r2SCAN meta-GGA predicts that SrY2Te3 (space group P63/mmc) has a ΔE_f of -1.66 eV/atom.

r2SCAN meta-GGA predicts that LuBeCrO4 (space group Pnma) has a ΔE_f of -2.92 eV/atom.

r2SCAN meta-GGA gives Ac4IrCSeI (space group Pm) a ΔE_f of -1.17 eV/atom.

r2SCAN meta-GGA gives MgAl3B8 (space group P6/mmm) (ISPIN = 1) a ΔE_f of -0.13 eV/atom.

r2SCAN meta-GGA gives Co2Al3 (space group I4/mmm) a ΔE_f of -0.46 eV/atom.

r2SCAN meta-GGA gives CeMnO3 (space group Pnma) a ΔE_f of -2.98 eV/atom.

r2SCAN meta-GGA gives YScZrB6 (space group P6mm) a ΔE_f of -0.86 eV/atom.

r2SCAN meta-GGA gives NaLuF4 (space group P4/nbm) a ΔE_f of -3.94 eV/atom.

r2SCAN meta-GGA gives NaGa2As2 (space group R-3m) a ΔE_f of -0.43 eV/atom.

DFT (PBEsol) predicts that Ir4Ga5P (space group Pna21) has a ΔE_f of -0.46 eV/atom.

r2SCAN meta-GGA gives MoSiC2 (space group P63mc) a ΔE_f of 0.14 eV/atom.

r2SCAN meta-GGA predicts that Mn2Al9C5N (space group P3m1) has a ΔE_f of -0.25 eV/atom.

r2SCAN meta-GGA predicts that ScHf3B2BiS (space group P3m1) has a ΔE_f of -0.94 eV/atom.

In the lab, CuTe (Pmmn) shows a formation enthalpy of -23.19 kJ/mol (powder, 298 K, high-speed emf). r²SCAN+rVV10 predicts that CuTe (space group Fm-3m) has a ΔE_f of 0.01 eV/atom.

r2SCAN meta-GGA gives ZrNbC2 (space group P4/mmm) a ΔE_f of -0.81 eV/atom.

r²SCAN+D4 predicts that Zr2Al4C5 (space group R-3m) has a ΔE_f of -0.52 eV/atom.